Crystal, Space group, System, Method, Remark, Result, expt.
Al2B2N3P, Pmm2, -, rev-vdW-DF2, doubtful, hole effective mass (harmonic mean over directions) 0.969 m₀, -
PbSiC₂, P3m1, lattice parameters set to SnSiC₂ values, GGA-PBE, -, calculated E_gap 0.90 eV, -
TiNi2Al, Fm-3m, -, GGA-PBEsol, -, density ρ 6.454 g/cc; average nearest-neighbor distance 2.523 angstrom; unit-cell edge length a 5.827 angstrom; avg. NN distance at the Ti site (8 neighbors) 2.523 angstrom, "density 6.38 g/cm³ (DO3), a = 5.86 Å (L2_1)"
Sc2Ni2Sn, P4/mbm, -, GGA-PBEsol, -, N(E) within ~0.2 eV of EF 0.705 states/eV per atom, -
Ga2AlN3, R3, +1.2% biaxial strain in the (0001) plane, GGA-PBE, -, E_strained − E_unstrained 4.160 meV atom⁻¹; half-trace of the in-plane stress tensor (compression negative) 4.775 GPa, -
Fe₅Sc₂C₄, Pbam, -, GGA-PBE, -, highest spin magnetic moment among all atomic sites 0.330 μ_B, -
ordered Cd₀.₅Zn₀.₅Te, R3m, "biaxial ε∥ = +2%, (0001) plane", GGA-PBE, -, cell volume per atom 33.7 Å3/atom, -
Co₂Fe, R3m, "biaxial ε∥ = -1.5%, (10-10) plane", GGA-PBEsol, -, N(E) within ~0.2 eV of EF 0.973 states/eV per atom; degree of spin polarisation around EF -32.85 %; highest spin magnetic moment among all atomic sites 2.671 μ_B; half-trace of the in-plane stress tensor (compression negative) -5.798 GPa, -
Sc₂BN₃, P-3m1, -, PW91, without LO-TO splitting, highest phonon wavenumber at q = 0 (without LO–TO splitting) 736 cm⁻¹, -
Sn3Bi2, Pn-3m, -, LDA, "doubtful: the k-mesh, or the interpolation on it, may be too coarse", N(E) within ~0.2 eV of EF 0.314 states/eV per atom, -
Ta₅Hf₂C₇, I4/mmm, uniaxial [110] strain of +2%, GGA-PBE, -, cell volume per atom 11.7 Å3/atom, -
MoNb, Cmmm, "biaxial ε∥ = +3%, (100) plane", GGA-PBEsol, -, minimum optical phonon frequency ω_min at the Γ point (imaginary modes negative) 183.1 cm⁻¹, -
Sc2InGaO6, R3, +1.5% uniaxial strain along [1-100], LDA, -, me* 0.43 m₀, -
rocksalt GaP, -, -, GFN1-xTB (tight binding), -, cell volume per atom 18.6 Å3/atom, GaP (F-43m): volume 20.24 Å³/atom (diffraction)
La2RuAlO6, I4/m, -, GGA-PBE, without LO-TO splitting, highest phonon wavenumber at q = 0 (without LO–TO splitting) 723 cm⁻¹, -
ZrNbCN, R3m, -, revTPSS, -, calculated E_gap 0.00 eV, -
β-GaSe, P6₃/mmc, shear strain of +2.25% between the [1-100] and [0001] directions, PBE+D3(BJ), -, average nearest-neighbor distance 2.459 angstrom; d_min(Se–first shell) 2.475 angstrom; maximum first-shell Se–neighbour separation r_max 2.477 angstrom, -
BaPCl, Cc, "biaxial ε∥ = -1%, (001) plane", r²SCAN, -, maximum first-shell Cl–neighbour separation r_max 2.248 angstrom; strain along the (001) plane normal 0.904 %, -
hexagonal NiSb, -, initial space group P63/mmc, LDA, -, N(E) within ~0.2 eV of EF 0.474 states/eV per atom; avg. Fermi velocity vF 6.352 10⁵ m/s, -
AgBa3N, P63/mmc, -, PET-OMat-S (machine-learned potential), -, second-order elastic constant C11 31.37 GPa; second-order elastic constant C12 16.34 GPa; second-order elastic constant C13 3.76 GPa; second-order elastic constant C33 48.96 GPa; second-order elastic constant C44 -5.43 GPa, -
CSi₃, P-4m2, -, GGA-PBEsol, -, cell volume per atom 14.6 Å3/atom, -
ordered ZnS₀.₅Se₀.₅, R3m, "under uniaxial strain of +1.6% in the [0001] direction, other dimensions fixed", GGA-PBEsol, -, ε(0) 10.0, -
In₄GeO₈, C2/m, -, MACE-MPA-0 (machine-learned potential), -, cell volume per atom 14.1 Å3/atom, -
rocksalt TiC, -, -, GGA-PBE, -, cell volume per atom 10.2 Å3/atom, volume 10.13 Å³/atom (diffraction)
ordered PdNiGe₀.₅Si₁.₅, Pm, "biaxial ε∥ = -0.5%, (001) plane", GGA-PBEsol, -, N(E) within ~0.2 eV of EF 0.333 states/eV per atom; E_strained − E_unstrained 0.584 meV atom⁻¹; half-trace of the in-plane stress tensor (compression negative) -1.251 GPa, -
BiTeCl, -, ultrathin sheet, LDA, -, calculated E_gap 1.53 eV, -
LuS, F-43m, -, PBE+D3, -, N(E) within ~0.2 eV of EF 0.473 states/eV per atom; avg. Fermi velocity vF 6.150 10⁵ m/s; energy relative to the rock-salt phase 418.6 meV atom⁻¹, -
Ni₄Pd₈PtCo₃, R3m, external pressure of 4 GPa, EAM (force field), -, cell volume per atom 13.1 Å3/atom, -
ordered In₀.₂Ga₀.₈P₀.₄As₀.₆, R3m, -, revPBE+D3(BJ), -, E_f -0.29 eV per atom, -
ordered Si₀.₅Ge₀.₅, Fm-3m, lattice parameters set to SiSn values, RPBE, -, D(EF) 0.577 states/eV per atom, -
SnPdZr, F-43m, -, MACE-MPA-0+D3(BJ) (machine-learned potential), -, cell volume per atom 21.0 Å3/atom, volume 21.05 Å³/atom (diffraction)
NiPt₃GeSi₃, Pm, uniaxial [100] strain of -2%, MACE-MPA-0 (machine-learned potential), -, cell volume per atom 14.8 Å3/atom, -